Hf2CN(0 1 0) surface (Pmmn, No. 59) (4.6 Å thick) was studied in PBE, where its work function φ equals 2.50 eV. Within PBEsol, Pt2Ni2Si3Ge (I4mm, No. 107) (remark: doubtful: the average over energy may be far from the value at the Fermi level itself, and can even change the other way) is found to have a D(E) averaged from about 0.4 eV below to about 0.4 eV above E_F of 0.255 states/eV per atom. Neutral O in an interstitial position (O_i) in SnPtS4 (Imma, No. 74) (simulation box of 24 atoms) was studied in HSE06@PBE, where its calculated largest energy gap near the Fermi level equals 1.526 eV and its calculated E_LUMO − E_HOMO equals 1.526 eV. A Hf-on-Ti substitution (HfTi) in A15 Ti3Ir (Pm-3n, No. 223) (dopant: Hf, 16.7%) was studied in WC, where its D(E) averaged from about 0.4 eV below to about 0.4 eV above E_F equals 1.223 states/eV per atom. Within revPBE, a (10-10) film of NaHg2 (about 14 Å thick) is found to have a D(E) averaged from about 0.2 eV below to about 0.2 eV above E_F of 0.393 states/eV per atom. A neutral Cu-site vacancy (VCu) (next to 4 As and 6 Cu) in SrCu4As2 (R-3m, No. 166) (28 atoms per supercell, pure elements as reference) was studied in r2SCAN, where its formation energy equals -0.05 eV. Within PBEsol, a neutral Mg vacancy (site 2 of 2) in Mg2GeSiO6 (R3) (40-atom cell) is found to have an average outward breathing displacement of the defect's nearest neighbours of 0.078 Å and a greatest distance moved by any host atom of 0.127 Å. Within revPBE+D3(BJ), a Sb-on-Se substitution (SbSe) in KNaSe (F-43m, No. 216) (1 out of 8) (remark: doubtful: it includes the strain energy of another functional's geometry) is found to have a substitutional energy of 3.23 eV. Within PBEsol+D3(BJ), K4ZnAsP (R3m, No. 160) is found to have an electron effective mass of 0.26 mₑ. Within r²SCAN+D3(BJ), a 2D sheet of ordered WSe1.5S0.5 (Cm, No. 8) (1L) is found to have a reciprocal of the direction-averaged inverse hole effective mass of 0.416 mₑ. Within PBE, the (001) surface of Ca2Ag7 (Cmcm) (7.1 Å film) is found to have a work function φ of 4.00 eV. Within SCAN, rock-salt lithium chloride is found to have a V/N of 16.5 Å³ per atom. Experiment gives LiCl (Fm-3m) a volume of 17.00 Å³/atom (diffraction).